Calculations on panichiite ((NH4)2SnCl6) with r2SCAN+rVV10 yield a N 2p electron count per atom (filled states) of 4.2, a centre of gravity of the occupied N 2p states with respect to the top of the valence band of -7.52 eV, a H 1s electron count per atom (filled states) of 0.4, a centre of gravity of the occupied H 1s states with respect to the top of the valence band of -7.52 eV, a Sn 5s electron count per atom (filled states) of 1.1 and a centre of gravity of the occupied Sn 5s states with respect to the top of the valence band of -7.89 eV.
With DFT (r2SCAN), we obtain for CsRbPdF4 (No. 47) a hole effective mass along [100] of 0.76 mₑ.
Calculations on ScCrRu4Ga2 (P4/mmm) with DFT (r2SCAN) yield a N(E_F) of 0.65 per eV per atom.
With DFT (r2SCAN), we obtain for GdAgSi (No. 189) an E_f of -0.59 eV atom⁻¹.
Calculations on Ga5P3Se3 (No. 25) with r2SCAN shifted to the HSE06 gap yield a calculated absorption edge offset above E_g of 0.74 eV, a direct-transition absorption onset at α = 10 × 10⁴ cm⁻¹ of 3.28 eV, an α at 589 nm (direct transitions only) of 0.45 per μm and an ideal solar cell efficiency for a 0.5 μm thick absorber with direct absorption only of 13.9 %.
Calculations on Ag3Cl2F (No. 139) with DFT (r2SCAN) yield an Ag–F nearest-neighbor distance of 2.37 Å and an Ag–Cl nearest-neighbor distance of 2.55 Å.
Calculations on CaMn8O16 (No. 7) with r2SCAN+U yield a ΔE_hull of 11 meV/atom and a density ρ of 4.51 g/cc.
With r2SCAN+rVV10, we obtain for C12H12Cl4CuN2 (No. 2) an E_f of -0.21 eV atom⁻¹.
Calculations on K2Li2GeO4 (No. 2) with hybrid DFT (HSE06) yield a calculated bandgap energy of 5.37 eV.
Calculations on Ce2PaUN4 (P2/m) with DFT (r2SCAN) yield a calculated bandgap energy of 0.00 eV.
With DFT (r2SCAN), we obtain for BiRhO3 (Cmcm) an elastic stiffness constant C11 of 325 GPa, an elastic stiffness constant C12 of 87.5 GPa, an elastic stiffness constant C13 of 98.2 GPa, an elastic stiffness constant C22 of 204 GPa, an elastic stiffness constant C23 of 105 GPa and an elastic stiffness constant C33 of 284 GPa.
Calculations on Ti4Nb4Zn (No. 139) with DFT (r2SCAN) yield a position of the reflectivity dip of 410 nm and a minimum reflectance of the dip of 52 %.
Calculations on TlNdP2S7 (No. 14) with r2SCAN+rVV10 (remark: 4f levels left out) yield a pressure coefficient of the band gap dE_g/dP of -50.7 meV/GPa, a calculated band gap volume deformation potential of 1.48 eV, a calculated volume deformation potential of the minimum direct band gap of 1.43 eV and a bulk modulus of elasticity of 29.1 GPa.
With hybrid DFT (HSE06), we obtain for MgTi2Se4 (No. 12) a largest absolute integrated magnetization in any Ti atomic sphere of 0.83 μB.
Calculations on Hf2Ag (No. 139) with DFT (r2SCAN) yield a V_zz(Hf) of 3.59 ×10²¹ V/m², a Hf-site field-gradient asymmetry parameter of 0.00, an abs(C_Q) for Hf of 292 MHz, a highest nuclear quadrupole resonance frequency of hafnium of 62.7 MHz, a V_zz(Ag) of -6.78 ×10²¹ V/m² and an Ag-site field-gradient asymmetry parameter of 0.00.
Calculations on Gd2AsIBr (No. 156) with r2SCAN+rVV10 yield an average volume per atom of 30.5 Å3/atom.
With r2SCAN+rVV10, we obtain for Cs4RbKBi2 (No. 187) an energy separation between the two highest valence bands of 0.08 eV.
Calculations on RbTlV2O6 (No. 15) with DFT (r2SCAN) yield a calculated bandgap energy of 3.09 eV.
With DFT (r2SCAN), we obtain for Ti10CuSb5 (No. 97) a mean Bader basin volume V_Bader of Ti of 12.8 Å^3, a mean Bader basin volume V_Bader of Cu of 18.5 Å^3 and a mean Bader basin volume V_Bader of Sb of 28.0 Å^3.
Calculations on RbCrReO6 (C2) with r2SCAN+U yield a local magnetic moment on Cr of 1.69 μB and a local magnetic moment on Re of 0.07 μB.
In experiments on AgInW2O8 (P2/c), the volume is 12.95 Å³/atom (diffraction). Calculations on AgInW2O8 (No. 15) with DFT (r2SCAN) yield an average volume per atom of 12.5 Å3/atom.
Calculations on YMo2SiC (Cmcm) with DFT (r2SCAN) yield an Y 4d electron count per atom (filled states) of 1.9, a Mo 4d electron count per atom (filled states) of 5.2, an occupied Mo 4d band center relative to the Fermi level of -2.80 eV, a Si 3p electron count per atom (filled states) of 2.9, an occupied Si 3p band center relative to the Fermi level of -3.50 eV and a C 2p electron count per atom (filled states) of 3.2.
Calculations on Cu3Au2Ge (Cmmm) with DFT (r2SCAN) yield an intraband plasma frequency of 5.82 eV, a v_F,rms of 8.13 ×10⁵ m/s, a ρ_0 × λ of 12.5 ×10⁻¹⁶ Ω m², a lowest plasma frequency ω_p of 4.91 eV, a highest plasma frequency ω_p in any direction of 6.78 eV and a ρ × λ (best axis) of 9.38 ×10⁻¹⁶ Ω m².
Calculations on Er4Ni2InGe4 (No. 12) with DFT (r2SCAN) yield a mean ε2 over 800–2500 nm (interband only, no Drude term) of 25.
Calculations on LaAgO2 (No. 166) with DFT (r2SCAN) yield an O 2p electron count per atom (filled states) of 4.8 and a centre of gravity of the occupied O 2p states with respect to the top of the valence band of -1.81 eV.
With DFT (r2SCAN), we obtain for BaSiN2 (No. 64) a bulk modulus of 103 GPa.
Calculations on In2Te3 (No. 44) with r2SCAN+rVV10 yield a bulk modulus of 25 GPa.
Calculations on C7H7N13O7 (No. 2) with hybrid DFT (HSE06) yield a calculated bandgap energy of 3.32 eV.
Calculations on HfNTe (Pmmn) with r2SCAN+rVV10 yield a reflectivity at 450 nm of 16 %, a reflectivity at 550 nm of 39 %, a reflectivity at 633 nm of 39 % and a reflectivity at 650 nm of 39 %.
With DFT (r2SCAN), we obtain for La4RuSn3 (Pmm2) a bulk modulus of 56 GPa.
Calculations on Cu3(TeO3)2Br2 (C2/m) with r2SCAN+rVV10 yield a Cu spin moment magnitude (with SOC) of 0.60 μB.
With r2SCAN+rVV10, we obtain for Y6PtBi2 (No. 189) a Bi 6p electron count per atom (filled states) of 3.8 and an occupied Bi 6p band center relative to the Fermi level of -3.13 eV.